DFT results

| Crystal | Space group | Case | Functional | Remark | Result | measured |
|---|---|---|---|---|---|---|
| KAs₂BrCl₆ | Cmcm, No. 63 | - | r²SCAN+rVV10 | - | net magnetization 0.00 μ_B/atom | - |
| Tl₃PS₆ | P1, No. 1 | - | r²SCAN | - | density 4.62 g cm⁻³; energy relative to the most stable decomposition products 71 meV/atom; cohesive energy per atom 3.08 eV atom⁻¹ | - |
| ZnBiF₆ | R3̄, No. 148 | - | PBEsol | - | heat of formation -2.13 eV atom⁻¹ | - |
| CdRh₂Er | Fm3̄m, No. 225 | - | r²SCAN | 4f moments left out | net magnetization 0.00 μ_B/atom | - |
| AlBeAuNb₅ | Fmmm, No. 69 | - | r²SCAN | - | computed band gap 0.00 eV | - |
| BaP₄ | P4₂/nmc, No. 137 | - | r²SCAN+rVV10 | - | net magnetization 0.00 μ_B/atom | - |
| EuIrAs | I41md | - | r²SCAN | - | compression modulus 108 GPa | - |
| MgLi₂GeO₄ | Pmn2₁, No. 31 | - | r²SCAN | - | computed band gap 4.72 eV | band gap = 5.47 eV (orthorhombic Pmn2_1, powder, 300 K, diffuse reflectance spectroscopy) |
| CaAgP | Pnma | - | HSE06 | - | computed min. direct gap 0.88 eV | - |
| imiterite (HgAg₂S₂) | - | - | HSE06 | - | computed min. direct gap 1.44 eV | - |
| CdBrCl | P6₃mc, No. 186 | - | r²SCAN+rVV10 | - | net magnetization 0.00 μ_B/atom | - |
| IrTeI | P3m1 | - | rev-vdW-DF2 | - | volume 27.5 Å^3/atom | - |
| LaKGeSe₄ | P2₁, No. 4 | - | r²SCAN+rVV10 | - | heat of formation -1.38 eV atom⁻¹ | - |
| Sr4Fe4O11 | I4/mmm | double counting: following, kelvin: 600 | PBEsol+DMFT at 600 K, paramagnetic | - | DMFT band gap in the paramagnetic phase 0.3 eV; largest dynamically screened local magnetic moment along a single axis in the paramagnetic phase (DMFT) 4.4 μB; largest equal-time local moment ⟨m_z²⟩^(1/2) from dynamical mean-field theory (DMFT) 4.50 μB | - |
| NbLuBa₂O₆ | I4/m, No. 87 | - | G0W0@r²SCAN | - | smallest direct energy gap from single-shot GW with r²SCAN orbitals and eigenvalues 4.92 eV; energy difference between the lowest direct and fundamental quasiparticle gaps (G₀W₀, r²SCAN starting point) 0.00 eV | - |
| PdAg₂Cl₆ | P3̄1m, No. 162 | - | r²SCAN | - | net magnetization 0.00 μ_B/atom | - |
| Lu₂C₂Te | C2/m, No. 12 | - | r²SCAN | - | net magnetization 0.00 μ_B/atom | - |
| RbSbCl₆ | R3̄, No. 148 | - | PBE | - | net magnetization 0.00 μ_B/atom | - |
| AlBaF₅ | Pnma, No. 62 | - | r²SCAN | - | heat of formation -4.05 eV atom⁻¹ | - |
| cubic Rb₂Se | - | - | HSE06 | - | computed band gap 2.72 eV | - |
| CrWCl6 | Cm | - | r²SCAN | - | net magnetization 0.50 μ_B/atom | - |
| Ta₅Si₃C Nowotny phase | - | - | PBE | - | heat of formation -0.60 eV atom⁻¹ | - |
| ScRbSiO₄ | P6₃, No. 173 | - | r²SCAN | - | volume 17.4 Å^3/atom | - |
| Li2SrS2 | P-3m1 | - | r²SCAN+rVV10 | - | density 2.72 g cm⁻³; energy relative to the most stable decomposition products 20 meV/atom; cohesive energy per atom 4.14 eV atom⁻¹ | - |
| MnCoO₄ | C2/c, No. 15 | - | r²SCAN+U | - | net magnetization 0.00 μ_B/atom | - |
| LuNaTe₂ | R3̄m, No. 166 | - | PBE | - | rigidity modulus 19.2 GPa; Young's modulus 48 GPa | - |
| AlCuZr₆ | Fm3̄m, No. 225 | - | PBEsol | - | net magnetization 0.00 μ_B/atom | - |
| K2MnCl6 | Fm-3m | - | r²SCAN+U+rVV10 | - | maximum local magnetic moment 3.15 μB; magnetization 0.00 T; energy of the lowest non-ferromagnetic order relative to the ferromagnetic state -5 meV per magnetic atom | - |
| MnPO4·H2O | C2/c | - | r²SCAN | - | heat of formation -1.91 eV atom⁻¹ | - |
| Bi₃TlCs₂ | P6₃/mmc, No. 194 | - | r²SCAN+rVV10 | - | volume 38.9 Å^3/atom | - |
| SrThTi2O6 | Pmc21 | - | r²SCAN+U | - | maximum local magnetic moment 0.63 μB; magnetization 0.00 T; energy of the lowest non-ferromagnetic order relative to the ferromagnetic state -2 meV per magnetic atom | - |
| gamma-PdCl₂ | - | - | optB86b-vdW | - | computed band gap 0.52 eV | - |